Formula, Space group, Case, Functional, Remark, Result, measured
Hf2Ta3C5, Immm, "(010) surface, 4.5 Å film", WC, doubtful: it includes the strain energy of another functional's geometry, surface energy 2.1 J/m2, -
WPt2, Immm, "neutral Pt vacancy, 27-atom cell, Pt-rich", r²SCAN+SOC, doubtful: it includes the strain energy of another functional's geometry, formation energy 2.4 eV, -
HfWO4 (hafnium tungsten oxide), Cmmm, "(010) slab, 10.4-Å-thick slab", GGA-PBE, -, density of states within about 0.2 eV of the Fermi level 0.673 states/eV per atom, -
Cu2GaAlSe4, I-4, "neutral Se interstitial, 40-atom cell, from the pure elements", optB86b-vdW, doubtful: it includes the strain energy of another functional's geometry, formation energy 2.8 eV, -
Ti2BC (100), P21/m, 8.7-Å-thick slab, r2SCAN meta-GGA, -, work function 3.1 eV, -
beta-Ga2O3, C2/m, "F substituting for O (site 3 of 3), 1 in 18", r2SCAN meta-GGA, -, lattice constant a 12.32 Å; lattice constant b 3.066 Å; lattice constant c 5.869 Å; mean distance from the doped site to its 3 nearest neighbours 2.092 Å; change in volume per atom 2.468 %, -
Y-Ta-W compound YTaW4, F-43m, "neutral antisite Ta on the W sublattice (Ta_W), 24-atom supercell, elemental reference states", GGA-PBE, doubtful: it includes the strain energy of another functional's geometry, formation energy 0.2 eV, -
KTiO3 (potassium titanium oxide), Pmm2, "neutral H interstitial (H_i), 30-atom supercell, elemental reference states", GGA-PBEsol, -, formation energy -2.4 eV, -
GaIn4P4As, Cm, -, PBE0, -, calculated widest gap near the Fermi level 1.379 eV; calculated gap between filled and empty levels 1.379 eV, -
Au-Cu-Sn compound AuCuSn2, P3m1, -, PBE+D3, -, formation energy -0.1 eV/atom, -
Ti2HfSi3O12, P1, -, GGA-PBEsol, doubtful, hole mass (harmonic mean over directions) 3.073 m_e, -
Sr2TiSnO6 (strontium titanium tin oxide), Fm-3m, -, GW (G0W0@PBE), -, calculated band gap 4.8 eV, -
WMoO4, P-6m2, "neutral F interstitial, 24-atom cell", PBE+D3(BJ), "doubtful: the cells may differ in a second way, such as a distortion that only some of them made, so their differences needn't come from the stated change", largest shift of a host atom 1.049 Å, -
fluorite-type cobalt disilicide, -, "Cu-for-Co substitution (Cu_Co), site fraction 1/8", GGA-PBE, -, density of states within about 0.4 eV of the Fermi level 0.286 states/eV per atom, -
SnSSe, Cm, -, PBE+D3(BJ), -, mean spacing of the layers 5.927 Å, -
HZO (HfZrO4), P21/m, "(010) slab, 7.1-Å-thick slab", GGA-PBE, doubtful: it includes the strain energy of another functional's geometry, surface energy 1.0 J/m2, -
aluminum selenide (Al2Se3), Cc, "(010) slab, 13.4-Å-thick slab", DFT-LDA, doubtful: it includes the strain energy of another functional's geometry, surface energy 0.5 J/m2, -
Ba2HfZrO6 (barium hafnium zirconium oxide), P4/mmm, "N-for-O substitution (N_O) (next to 2 Hf), site fraction 1/18", AM05, -, net spin moment of the cell 1 μB; largest spin moment on one atom 0.635 μB, -
Si7C, P-43m, "neutral H interstitial (H_i), 32-atom supercell", GGA-PBE, -, largest shift of a host atom 1.765 Å, -
CuAg2TaSe4 (copper silver tantalum selenide), P-42m, -, GGA-PBEsol, -, formation energy -0.4 eV/atom, -
wurtzite mercury sulfide (10-10), P63mc, 14.4-Å-thick slab, PET-OMat-S (machine-learned potential), -, surface energy 0.1 J/m2, -
HfO2, P42/nmc, "neutral Hf vacancy, under -3% of biaxial strain in the (001) plane, 24-atom cell, O-rich", GGA-PBEsol, -, formation energy 5.7 eV, -
lonsdaleite silicon (11-20), -, "slab thickness 9.6 Å, H-passivated", GGA-PBEsol, -, electron affinity 3.5 eV, -
Cd2TiSnO6 (cadmium titanium tin oxide), R3, "neutral vacant Cd site (Va_Cd) (site 1 of 2), 40-atom supercell", r2SCAN meta-GGA, -, mean outward shift of the defect site's first shell of neighbours 0.100 Å; largest shift of a host atom 0.155 Å, -
Ba4Zr3SnO12 (barium zirconium tin oxide), P4/mmm, -, r²SCAN+rVV10, -, calculated widest gap near the Fermi level 3.447 eV; calculated gap between filled and empty levels 3.447 eV, -
Ta3GeSi5, -, "(001) film, about 13 Å thick ({0001} on the underlying hexagonal axes), with Sn for the outermost Si", GGA-PBE, -, density of states within about 0.2 eV of the Fermi level 0.628 states/eV per atom, -
SnSi2 (tin silicide), C2/m, "(100) slab, slab thickness 18.5 Å, H-passivated", GGA-PBE, -, electron affinity 3.9 eV, -
cubic NaTaO3, Pm-3m, -, SevenNet-l3i5 (machine-learned potential), -, volume 13 Å³/atom, volume = 12.15 Å³/atom (diffraction)
YLuV2O8 (yttrium lutetium vanadium oxide), I-4m2, -, GGA-PBE, -, volume 13 Å³/atom, -
Ni-In compound Ni2In3, -, "(0001) slab, thickness ≈ 11 Å, Ag substituted for the outermost In", rVV10, -, density of states within about 0.2 eV of the Fermi level 0.561 states/eV per atom, -
rock-salt indium monotelluride, -, "neutral antisite Te on the In sublattice (Te_In), supercell of 32 atoms, under tellurium-rich conditions", MACE-MPA-0 (machine-learned potential), -, formation energy 0.2 eV, -
ScGe2SbS5, P3m1, "two-dimensional (2D) nanosheet, number of layers: 2", rVV10, doubtful, work function 6.7 eV, -